Simulation summary

niobium arsenide in I41md, no. 109 by r²SCAN -> bulk modulus 172 GPa; vs lab value: bulk modulus 180 GPa (tetragonal, high-pressure XRD)
LuTmIn2 in Fm-3m by GGA-PBE -> volume 26 Å³/atom